First-principles data

[phonons alone in r2SCAN, at 300 K] ThBeGe (P6̄m2, hexagonal): mean free path of electrons at 300 K in r2SCAN = 25.8 nm
[DFT-HSE06] alpha-magnesium hydride (P4₂/mnm, tetragonal): formation energy = -0.22 eV per atom; vs expt.: formation enthalpy = -76.1 kJ/mol
[r2SCAN+rVV10] NaBeAs₂ (P4/nmm, tetragonal): magnetic moment = 0.00 μB per atom
[Boltzmann equation in PET-OMAD (on a structure that the potential relaxed and DFT didn't)] BaSc₂F₈ (C2/m, monoclinic), temperature: 300: mean lattice thermal conductivity at 300 K by the Boltzmann equation in a learned potential = 2.80 W/(m K), lattice thermal conductivity in its best direction at 300 K by the Boltzmann equation in a learned potential = 3.40 W/(m K), lattice thermal conductivity in its worst direction at 300 K by the Boltzmann equation in a learned potential = 2.20 W/(m K), ratio of the best direction's lattice thermal conductivity to the worst's at 300 K by the Boltzmann equation in a learned potential = 1.56, mean lattice thermal conductivity with one isotope of each element at 300 K by the Boltzmann equation in a learned potential = 2.80 W/(m K), mean width of the phonons, as a share of their frequency, at 300 K by the Boltzmann equation in a learned potential = 4.6 %
[DFT-r2SCAN] LaPd6In8Pb2 (I4/mmm): density = 9.65 g/cm³, energy above competing phases = 119 meV/atom, cohesive energy = 3.60 eV/atom, states at Fermi level = 0.36 per eV per atom
[DFT-r2SCAN] sodium bismuth titanate (NaBiTi₂O₆) (P4mm, tetragonal): density = 5.99 g/cm³, energy above competing phases = 60 meV/atom, cohesive energy = 5.57 eV/atom; vs expt.: Na0.5Bi0.5TiO3 (alloy, rhombohedral perovskite, R3c): density = 6.01 g/cm³ (ceramic, X-ray density, powder XRD Rietveld)
[DFT-r2SCAN] Re₃Os (P6₃/mmc, hexagonal): formation energy = -0.07 eV per atom
[r2SCAN+U] Li₉Cr₂F₁₅ (C2/m, monoclinic): formation energy = -3.13 eV per atom